Computed values

Within r²SCAN, ScCu<sub>4</sub>ZnAl<sub>2</sub> (space group P4/mmm) is found to have a density ρ of 6.284 g/cm3, a mean nearest-neighbor separation of 2.587 Å and an average of the 12 shortest interatomic distances from the Sc site of 2.779 Å. Ga3AlAs2N2 (space group Cmm2) was studied in r²SCAN, where its density ρ equals 5.292 g/cm3, its mean nearest-neighbor separation equals 2.103 Å, its lattice parameter along the a axis equals 7.141 Å, its lattice constant b equals 7.207 Å, its unit-cell edge length c equals 5.048 Å and its average of the 4 shortest interatomic distances from the N site equals 2.048 Å. HfTiO (space group P3m1) was studied in r²SCAN, where its density ρ equals 9.747 g/cm3, its mean nearest-neighbor separation equals 2.214 Å, its lattice parameter along the a axis equals 3.091 Å, its unit-cell edge length c equals 4.989 Å and its average of the 3 shortest interatomic distances from the Ti site equals 2.184 Å. Within r²SCAN, SrNiAuZn<sub>2</sub> (space group Cmcm) is found to have a density ρ of 8.137 g/cm3, a mean nearest-neighbor separation of 2.613 Å, a lattice parameter along the a axis of 6.127 Å, a lattice constant b of 10.52 Å, a unit-cell edge length c of 6.003 Å and an average bond length from Au to its 5 closest atoms of 2.636 Å. Bi<sub>2</sub>STeF<sub>2</sub> (space group P3m1) was studied in HSE06+D3, where its density ρ equals 7.064 g/cm3, its mean nearest-neighbor separation equals 2.616 Å, its lattice parameter along the a axis equals 4.083 Å, its unit-cell edge length c equals 10.03 Å and its average of the 3 shortest interatomic distances from the F site equals 2.496 Å. Within r²SCAN, NaMgP (space group R-3m) is found to have a density ρ of 2.029 g/cm3, a mean nearest-neighbor separation of 2.682 Å, a lattice parameter along the a axis of 4.400 Å, a unit-cell edge length c of 22.92 Å and an average of the 8 shortest interatomic distances from the P site of 2.760 Å. Within r²SCAN, MgY<sub>2</sub>SnN<sub>4</sub> (space group I-42m) is found to have a density ρ of 4.836 g/cm3, a mean nearest-neighbor separation of 2.146 Å, a lattice parameter along the a axis of 5.120 Å, a unit-cell edge length c of 9.873 Å and an average of the 4 shortest interatomic distances from the Y site of 2.245 Å. Within r²SCAN, Sc5SbP4 (space group Immm) is found to have a density ρ of 3.888 g/cm3, a mean nearest-neighbor separation of 2.658 Å, a lattice parameter along the a axis of 3.806 Å, a lattice constant b of 5.471 Å, a unit-cell edge length c of 19.30 Å and an average of the 6 shortest interatomic distances from the P site of 2.694 Å. GaAl<sub>3</sub>NAs<sub>3</sub> (space group R3m) was studied in r²SCAN, where its density ρ equals 4.075 g/cm3, its mean nearest-neighbor separation equals 2.250 Å, its lattice parameter along the a axis equals 3.836 Å, its unit-cell edge length c equals 37.36 Å and its average of the 4 shortest interatomic distances from the N site equals 2.174 Å. Within r²SCAN, Sr2PdIn3 (space group Cm) is found to have a density ρ of 6.259 g/cm3, a mean nearest-neighbor separation of 2.973 Å, a lattice parameter along the a axis of 11.37 Å, a lattice constant b of 4.834 Å, a unit-cell edge length c of 7.918 Å and a lattice parameter β (conventional cell) of 130.2 °. Within r²SCAN, WTi (space group Fd-3m) is found to have a density ρ of 11.99 g/cm3, a mean nearest-neighbor separation of 2.752 Å, a lattice parameter along the a axis of 6.355 Å and an average of the 8 shortest interatomic distances from the Ti site of 2.752 Å. Ag<sub>2</sub>ScBO<sub>4</sub> (space group I-4) was studied in HSE, where its density ρ equals 5.725 g/cm3, its mean nearest-neighbor separation equals 1.771 Å, its lattice parameter along the a axis equals 4.853 Å, its unit-cell edge length c equals 8.264 Å and its average of the 4 shortest interatomic distances from the Sc site equals 1.978 Å. B1 cadmium(II) oxide (+2.4% isotropic strain within the (001) plane) was studied in r²SCAN, where its density ρ equals 7.987 g/cm3, its mean nearest-neighbor separation equals 2.299 Å, its shortest bond length from O to its first coordination sphere equals 2.299 Å, its longest O bond length in the first coordination shell equals 2.409 Å and its out-of-plane strain normal to (001) equals -2.282 %. In experiments on unstrained CdO (Fm-3m), the density is 8.15 g/cm³ (293 K, crystalline). Sr<sub>2</sub>Pt<sub>2</sub>Cd (space group Immm) was studied in r²SCAN, where its density ρ equals 9.043 g/cm3, its mean nearest-neighbor separation equals 2.924 Å, its lattice parameter along the a axis equals 4.540 Å, its lattice constant b equals 5.983 Å, its unit-cell edge length c equals 9.165 Å and its average of the 4 shortest interatomic distances from the Cd site equals 2.796 Å. When it is measured, a = 4.56, b = 5.935, c = 9.187 Å (293 K, diffraction, on the paper's own axes). CuHgTlTe<sub>3</sub> (space group Cm) was studied in r²SCAN, where its density ρ equals 7.197 g/cm3, its mean nearest-neighbor separation equals 2.669 Å, its lattice parameter along the a axis equals 15.03 Å, its lattice constant b equals 4.521 Å, its unit-cell edge length c equals 6.386 Å and its lattice parameter β (conventional cell) equals 115.1 °. Li<sub>3</sub>InAl<sub>2</sub>Se<sub>6</sub> (space group I-4) was studied in HSE, where its density ρ equals 3.792 g/cm3, its mean nearest-neighbor separation equals 2.453 Å, its lattice parameter along the a axis equals 5.909 Å, its unit-cell edge length c equals 33.29 Å and its average bond length from Li to its 4 closest atoms equals 2.558 Å.